First-principles data

In experiments on SiO2 (phase not stated), the band gap is 9.0 eV (300 K). Calculations on alpha-cristobalite silicon(IV) oxide with WC yield a computed energy gap of 5.7 eV.

Calculations on Al2 As1 O8 P1 (I-4) with HSE06@PBE yield a computed energy gap of 6.7 eV.

Calculations on F2 O5 Pb3 Tl2 (I4/mmm) (in the Pb3In2O5F2 lattice) with DFT-HSE06 yield a computed energy gap of 1.3 eV.

Experimentally, MgF2 (P42/mnm) at ambient pressure has an optical gap of 11.8 eV (single crystal, approximate one-photon absorption edge). With DFT-HSE06, we obtain for tetragonal magnesium difluoride (under an applied pressure of 10 GPa) a computed energy gap of 10.1 eV.

With rev-vdW-DF2, we obtain for Cr1 Mn1 P2 S6 (C2) (+1.5% biaxial (001) strain at constant perpendicular cell length) a computed energy gap of 0.0 eV.

With DFT (LDA), we obtain for O4 Pb1 Sn3 (Cm) (under an applied pressure of 2 GPa) a computed energy gap of 1.1 eV.

As measured, NbOI2 (C2) has an optical gap of 1.74 eV (nanostructure, 100 nm, optical absorption). Calculations on niobium oxydiiodide (C2) (uniaxial strain ∥ [001]: -3%) with DFT (LDA) (remark: doubtful) yield a computed energy gap of 0.6 eV.

With HSE06@PBE, we obtain for Ge2 O8 Si1 Zr1 (Pmm2) a computed energy gap of 4.1 eV.

Calculations on H1 I1 Li2 O1 (Pnma) ([100], [010] shear strain component = +1.8%) with PBE0@PBE yield a computed energy gap of 6.1 eV.

With PBEsol+D3, we obtain for As1 Au3 Ca3 P1 Sb1 (P-6) a computed energy gap of 0.0 eV.

Calculations on K4AgAuP2 (Cm) with r2SCANh yield a computed energy gap of 1.7 eV.

Calculations on Cu2 P1 S2 Sc1 (I4/mmm) (uniaxial strain ∥ [100]: -3%) with DFT-r2SCAN yield a computed energy gap of 0.0 eV.

With DFT-HSE06, we obtain for ordered Hf0.25Zr0.75O2 (C222) a computed energy gap of 5.7 eV.

Calculations on Ge5SiN8 (Pm) (-3.6% biaxial strain in the (001) plane) with DFT-PBE yield a computed energy gap of 2.8 eV.

With DFT-PBEsol, we obtain for Al1 In1 N3 Y1 (P3m1) a computed energy gap of 1.5 eV.

Calculations on Hg2 O7 Pt2 (Fd-3m) (uniaxial strain ∥ [001]: +1%) with DFT-PBE yield a computed energy gap of 0.0 eV.

With r2SCAN+rVV10, we obtain for B8 Cr1 W1 (C2/m) a computed energy gap of 0.0 eV.

Calculations on Al1 P2 Sc1 (P4/mmm) with DFT-PBEsol yield a computed energy gap of 0.0 eV.

Measurements on unstrained ZnAl2Se4 (I-4) find a band gap of 3.52 eV (13 K, optical energy gap). Calculations on defect chalcopyrite zinc aluminum selenide (uniaxial strain ∥ [001]: -3%) with HSE06@PBE yield a computed energy gap of 3.0 eV.

With DFT (LDA), we obtain for WMoS6 (P4mm) a computed energy gap of 0.0 eV.

As measured, BN (hexagonal, P63/mmc) has a band gap of 6.4 eV (approximate). With r2SCANh, we obtain for w-boron nitride (P6_3mc) a computed energy gap of 6.5 eV.

With DFT-PBE, we obtain for RhCo2 (P-6m2) (-2% uniaxial strain along [0001]) a computed energy gap of 0.0 eV.

With HSEsol, we obtain for a nanosheet of Cl3 I3 Pb1 Ti1 (isotropic in-plane strain of +1.6%) a computed energy gap of 2.3 eV.

Calculations on MnFe2Ni9 (P-3m1) (+1.5% biaxial strain in the (0001) plane) with DFT-PBEsol yield a computed energy gap of 0.0 eV.

With DFT-HSE06, we obtain for La2Si2O7 (P21/m) (+0.5% biaxial strain in the (001) plane) a computed energy gap of 6.7 eV.

With DFT-PBE, we obtain for Ba3 Ir1 Mn2 O9 (R3m) a computed energy gap of 0.0 eV.

Measurements on MgGeN2 (Pna21) find a band gap of 4.28 eV (film, optical transmittance). With HSE06@PBE, we obtain for magnesium germanium nitride (R-3m) (+2% biaxial (0001) strain at constant perpendicular cell length) a computed energy gap of 3.3 eV.

With DFT-HSE06, we obtain for HfTi3O8 (C222) (at 16 GPa) a computed energy gap of 3.6 eV.

Calculations on Ge3C (P3m1) with PBEsol+D3+SOC yield a computed energy gap of 0.0 eV.

Calculations on S1 Se1 Sn1 Zn1 (P-6m2) with HSEsol yield a computed energy gap of 1.4 eV.

When GaSb (P63mc) is measured, the band gap is 0.84 eV (nanostructure, monochromated valence EELS onset). With DFT (LDA), we obtain for wurtzite gallium(III) antimonide (P6_3mc) (under an applied pressure of 4 GPa) (remark: doubtful: the gap is so narrow that the bands may be crossed or inverted) a computed energy gap of 0.1 eV.

With HSEsol, we obtain for Ge1 O6 Si2 (C222) a computed energy gap of 6.5 eV.